DFT results

| compound | space group | case | lab value | method | remark | result |
|---|---|---|---|---|---|---|
| Ba2CdP2 (barium cadmium phosphide) | No. 36 | (100) surface, 8.9 Å slab | - | r2SCAN | - | ionisation energy 3.31 eV |
| BaAg4Zn4 intermetallic | No. 87 | - | - | HSE06 | - | density of states N(E) averaged over approximately EF ± 0.2 eV 0.320 states/eV per atom |
| V2Se | P4/nmm | Br substituting for Se, 1 in 8 | - | rVV10 | - | density of states N(E) averaged over approximately EF ± 0.4 eV 0.866 states/eV per atom |
| Au4Cu intermetallic | No. 87 | (100) surface, 9.6 Å slab | Cu0.2Au0.8 (alloy): mean surface energy = 1.14 J/m² (1123 K) | PBEsol | - | surface formation energy 1.42 J/m2 |
| Ti2SnO6 (titanium tin oxide) | No. 162 | (10-11) surface, 12.4 Å slab | - | HISS+SOC | - | calculated energy gap 4.74 eV |
| Al2GaB3N6 | No. 157 | - | - | PBEsol | - | electron effective mass 0.71 m_0 |
| Mg3SnSe4 (magnesium tin selenide) | No. 121 | (100) surface, 6.1 Å slab | - | HSEsol | - | E_vac − E_CBM 4.06 eV |
| Ba2Ag6As5 | I4/mmm | (101) surface, 8.9 Å film | - | PBEsol | - | surface formation energy 0.66 J/m2 |
| Pd4Cu | I4/mmm | - | - | HSE06 | doubtful: it includes the strain energy of another functional's geometry | formation energy -0.08 eV/atom |
| pilsenite (Bi4Te3) | - | - | volume = 34.22 Å³/atom (diffraction) | PET-OMAD-S+D3(BJ) (machine-learned potential) | - | volume per atom 31.7 Å³/atom |
| Nb2W intermetallic | - | (001)-oriented slab, ca. 10 Å thick, outermost niobium exchanged for tantalum | - | HSE06 | - | calculated energy gap 0.00 eV |
| Sr2CaIn2As4 (strontium calcium indium arsenide) | No. 2 | neutral O interstitial, supercell of 36 atoms | - | DD-RSH-CAM+SOC | - | calculated widest DOS gap near the Fermi level EF 0.761 eV; calculated occupied-unoccupied gap 0.761 eV |